First-principles data

compound	space group	system	measured	functional	remark	result
(100) HfTiGeSi3 surface	C2	t_film = 8.6 Å	-	r2SCAN meta-GGA	-	average distance from each atom to its closest neighbor 2.524 Å; height difference between the highest and lowest nuclei in the film 6.812 Å; shortest interatomic distance 2.400 Å
Li2ZnOSe	P4/mmm	neutral O vacancy, 40-atom cell, from the pure elements	-	DFT (PBE)	-	formation energy 3.94 eV
(001) ordered Ge0.5Si0.5O2 surface	P2_1	t_film = 14.1 Å	-	DFT-LDA	-	EA 5.18 eV
SrPbGe2O6	P4/mmm	-	-	PBE+D3	doubtful	density of states N(E) averaged over approximately E_F ± 0.4 eV 0.017 states/eV per atom
Li3AgPCl	R3m	-	-	PET-OMat-S (machine-learned potential)	-	E_f -0.77 eV/atom
FePd2Pt	Fmmm	-	-	DFT-LDA	-	density of states N(E) averaged over approximately E_F ± 0.4 eV 1.033 states/eV per atom; DOS spin polarization near E_F -19.81 %; largest single-site spin moment (m_max) 3.095 μB
(010) Rh2Sn surface	Pnma	t_film = 4.2 Å	-	DFT (PBEsol)	-	average distance from each atom to its closest neighbor 2.636 Å; height difference between the highest and lowest nuclei in the film 2.683 Å; shortest interatomic distance 2.610 Å
(100) tetragonal zirconium dioxide surface	-	t_film = 5.4 Å	ZrO2 (phase not stated): electron affinity 2.07 eV	DFT (PBEsol)	-	EA 2.17 eV
LiAlO2	P41212	Co substituting for Al, 1 in 8	-	WC	-	total spin magnetic moment of the cell 4 μB; largest single-site spin moment (m_max) 2.835 μB
(10-10) In3Al3SbP2As3 surface	P31m	t_film = 6.2 Å	-	DFT (PBEsol)	-	EA 4.47 eV
SiGe3O8	P3	-	-	WC	doubtful: it includes the strain energy of another functional's geometry	alloy formation enthalpy from the P6322 parent compounds SiO2 and GeO2 6.793 meV atom⁻¹
(10-10) wurtzite cadmium telluride surface	P6_3mc	t_film = 11.9 Å	CdTe (cubic, F-43m): electron affinity 4.28 eV	PW91	-	EA 4.09 eV
(110) anatase titania surface	-	t_film = 6.7 Å	bulk TiO2 (anatase, I41/amd): smallest direct gap 3.98 eV (experiment quoted from earlier work)	HSE06 hybrid DFT	-	theoretical smallest direct gap 3.691 eV
MnSO4	Cmcm	-	volume 12.09 Å³/atom (diffraction)	DFT (PBE)	-	V/N 12.6 Å³ per atom
TaW	-	(100)-oriented film, t ≈ 8 Å, outermost Ta atoms replaced with Nb	-	DFT (PBE)	-	workfunction 3.90 eV
Si4GeC3	P-43m	neutral vacancy on the C sublattice, 32-atom supercell, referenced to the pure elements	-	r2SCAN meta-GGA	doubtful: it includes the strain energy of another functional's geometry	formation energy -0.63 eV
Si5CGe4	I-4m2	Ga substituting for Si (site 3 of 3), 10% Ga	-	RPBE	doubtful	density of states N(E) averaged over approximately E_F ± 0.4 eV 0.152 states/eV per atom
Ti2AlGaO6	R3	-	-	SCAN	-	density of states N(E) averaged over approximately E_F ± 0.4 eV 0.474 states/eV per atom; DOS spin polarization near E_F 99.82 %; largest single-site spin moment (m_max) 0.910 μB
K2MgZnF6	Fm-3m	-	-	HSEsol	-	theoretical max. energy gap near E_F 8.120 eV; theoretical E_gap (HOMO-LUMO) 8.120 eV
boron nitride	P-6m2	Si dopant on a B site (site 1 of 2), sublattice concentration 1/18	-	rev-vdW-DF2	-	substitution energy E_sub 3.51 eV
(010) ferroelectric sodium nitrite surface	-	t_film = 11.0 Å	-	MACE-MPA-0+D3(BJ) (machine-learned potential)	-	surface formation energy 0.55 J/m^2
(110) rock salt barium selenide surface	-	t_film = 9.3 Å	BaSe (cubic, Fm-3m): electron affinity 0.95 eV (298 K)	DFT (PBEsol)	-	EA 2.11 eV
ordered Mg0.5Cd0.5Cl2	C2/m	-	-	optB86b-vdW	-	theoretical smallest direct gap 4.026 eV
MgZnSSe	Pmm2	As dopant on a Se site, sublattice concentration 1/8	-	DFT (PBE)	-	cell parameter a 3.967 Å; unit-cell parameter b 4.071 Å; c-axis length 5.795 Å; doped-site bond distance d_avg, averaged over the 4 nearest neighbours 2.539 Å; change in average atomic volume 0.191 %